Simulation summary

Within hybrid DFT (HSE06), rutile tin dioxide (structure relaxed at the r²SCAN level) is found to have a calculated band gap of 2.83 eV. Experimentally, it has a band gap of 3.6 eV (300 K, optical). Ba<sub>3</sub>P<sub>3</sub>O<sub>10</sub>Cl (#29) (structure relaxed at the r²SCAN level) was studied in G₀W₀@r²SCAN, where its calculated band gap equals 8.42 eV. wurtzite gallium nitride was studied in DFT (r2SCAN), where its E<sub>f</sub> equals -0.65 eV/atom. In experiments on it, the formation enthalpy is -37.7 kcal/mol (standard heat of formation extracted from N2 equilibrium pressure curve, equilibrium N2 pressure). CoGa3 (P42/mnm) was studied in B3LYP, where its E<sub>f</sub> equals -0.10 eV/atom. In the lab, it shows a formation enthalpy of -117.6 kJ/mol, or -0.3047 eV/atom (powder, 298 K, direct synthesis calorimetry). Within PBE+D3, Si2ON2 (Cmc21) is found to have an atomic volume of 11.9 Å3/atom. Experimentally, it has a volume of 11.81 Å³/atom (diffraction). Within LAK, CdI2-type VCl2 (P-3m1) (remark: in its own antiferromagnetic order) is found to have a magnetic moment per atom of 0.00 μ_B/atom. Within AM05, LaOs<sub>2</sub> (#194) is found to have a magnetic moment per atom of 0.00 μ_B/atom. Pt5Se4 (P21/c) was studied in RPBE, where its atomic volume equals 19.6 Å3/atom. In experiments on it, the volume is 18.35 Å³/atom (diffraction). tetragonal ADA (ammonium dihydrogen arsenate) was studied in B3LYP, where its atomic volume equals 10.0 Å3/atom. Experimentally, it has a volume of 9.53 Å³/atom (diffraction). monoclinic germanium phosphide was studied in optB88-vdW, where its E<sub>f</sub> equals -0.02 eV/atom. When it is measured, the formation enthalpy is -21 kJ/mol (298.15 K). Within r²SCAN+D3, 1:2 ordered perovskite barium magnesium tantalate is found to have a lattice parameter a of 5.762 Å and a c of 7.080 Å. Measurements on it find a = 5.774, c = 7.095 Å (hexagonal perovskite, ceramic, 298 K). layered LiVO<sub>2</sub> (#166) was studied in BEEF-vdW, where its lattice parameter a equals 2.893 Å and its c equals 14.855 Å. As measured, LiVO2 (R-3m) has a = 2.83, c = 14.87 Å (O3). Within vdW-DF2, tetrahedrite Cu<sub>12</sub>Sb<sub>4</sub>S<sub>13</sub> is found to have a magnetic moment per atom of 0.06 μ_B/atom. Within revPBE, monoclinic gallium(III) sulfide (#9) (remark: the highest of several in any direction) is found to have an ω<sub>LO</sub>(Γ) of 405 1/cm. In experiments on Ga2S3 (γ, F-43m), the zone-centre LO phonon is 10.8 THz (298 K, infrared reflectivity). diaspore (aluminum oxyhydroxide) (#62) was studied in DFT (r2SCAN), where its elastic stiffness c33 equals 262 GPa, its elastic stiffness c44 equals 101 GPa and its elastic stiffness c66 equals 134 GPa. Within PBE+D3, ordered GaSn<sub>0.5</sub>Ge<sub>0.5</sub>S<sub>3</sub> (#43) (remark: D3 may have made this false; it relaxed far from the starting structure) is found to have a lattice parameter a of 7.227 Å, a unit-cell parameter b of 45.151 Å and a c of 11.559 Å. Experimentally, GaSn0.5Ge0.5S3 (Fdd2) has a = 7.229, b = 45.366, c = 11.607 Å (298 K, diffraction, on the paper's own axes). Within BEEF-vdW, CsInTe<sub>2</sub> (#15) is found to have an E<sub>f</sub> of -0.78 eV/atom. Within rVV10, CdI2-type TiCl2 (P-3m1) is found to have an atomic volume of 21.0 Å3/atom. calcite CaCO3 (R-3c) was studied in PET-OMAD, Reuss's bound at 300 K, on a structure that the potential relaxed and DFT didn't, where its bulk elastic modulus equals 71 GPa. In experiments on CaCO3 (R-3c), the bulk modulus is 71 GPa (calcite). farringtonite (magnesium phosphate) was studied in vdW-DF-cx, where its E<sub>f</sub> equals -2.71 eV/atom. In the lab, it shows a formation enthalpy of -3780.7 kJ/mol (298 K). gamma′-tetrairon nitride (#221) was studied in DFT (LDA), where its lattice parameter a equals 3.622 Å. Measurements on Fe4N (Pm-3m) find a = 3.795 Å (antiperovskite, bulk). MgZn2-type HfMn<sub>2</sub> was studied in vdW-DF2, where its magnetic moment per atom equals 0.42 μ_B/atom. Within HSE06+D3, TlHgCl<sub>3</sub> (#62) (remark: D3 may have made this false) is found to have a calculated minimum vertical gap between the valence and conduction bands of 3.76 eV. Experiment gives it a band gap of 2.74 eV (single crystal, 292 K, optical absorption edge). zircon-type scandium phosphate was studied in DFT (r2SCAN), where its lattice parameter a equals 6.591 Å and its c equals 5.793 Å. In experiments on it, a = 6.578, c = 5.79 Å (tetragonal). Within RPBE, GdPd (Cmcm) is found to have a lattice parameter a of 3.852 Å, a unit-cell parameter b of 10.861 Å and a c of 4.604 Å. Measurements on it find a = 3.736, b = 10.55, c = 4.548 Å (diffraction, on the paper's own axes). Within HSE06, corrected for spin-orbit coupling, BaTe<sub>4</sub>O<sub>9</sub> (#15) is found to have a calculated band gap of 4.31 eV. CaMg<sub>2</sub>Bi<sub>2</sub> (#164) was studied in rev-vdW-DF2, where its E<sub>f</sub> equals -0.60 eV/atom. pyrite-type RuS2 (Pa-3) was studied in r²SCAN0, where its calculated minimum vertical gap between the valence and conduction bands equals 3.41 eV. Measurements on it find a smallest direct gap of 1.85 eV. barium nickel tungstate (Ba<sub>2</sub>NiWO<sub>6</sub>) (#225) was studied in revTPSS, where its lattice parameter a equals 8.057 Å. Measurements on it find a = 8.075 Å (polycrystal, powder X-ray diffraction). Within optB88-vdW, skutterudite Ru4CeP12 is found to have a magnetic moment per atom of 0.00 μ_B/atom. Within PBE0, Reuss's bound, as under hydrostatic pressure, mullite-type BiMn<sub>2</sub>O<sub>5</sub> is found to have a bulk elastic modulus of 132 GPa. Experiment gives it a bulk modulus of 138 GPa (synchrotron powder XRD in diamond anvil cell). Within vdW-DF2, CaPtO3 (Cmcm) is found to have a lattice parameter a of 3.243 Å, a unit-cell parameter b of 10.172 Å and a c of 7.552 Å. Experiment gives it a = 3.126, b = 9.92, c = 7.351 Å (on the paper's own axes).